Simulation summary

## AgAlS2 (P3m1), +1% biaxial strain in the (10-10) plane
r²SCAN results
energy relative to the unstrained cell: 1.935 meV/atom
mean in-plane stress, positive in tension: 1.693 GPa

## Mg₃Pb₃Se₅Te (P3m1)
vdW-DF3-opt1 results
electron effective mass: 0.59 m_e

## CaGe (Cmcm)
r²SCAN results
volume: 24.6 Å³/atom

## Ti3O (Cmmm)
MACE-MPA-0 (machine-learned potential) results
volume: 13.4 Å³/atom
lab value: Ti3O (P-31c): volume 13.72 Å³/atom (diffraction)

## MoVB4 (P6/mmm)
PBEsol results
density of states within about 0.2 eV of the Fermi level: 0.405 states/eV per atom
shear modulus (Hill average): 204.9 GPa
Young's modulus (Hill average): 504.3 GPa
elastic constant C11: 653.6 GPa
elastic constant C12: 142.7 GPa
elastic constant C13: 193.4 GPa

## Zr₃VN₂ (Amm2)
WC results
calculated band gap: 0.00 eV

## Sn₂CuIn (P4/mmm)
LDA results
remark: doubtful
mean Fermi velocity: 10.42 10⁵ m/s

## TiMoPtNi (Pmmm)
TM results
formation energy: -0.39 eV/atom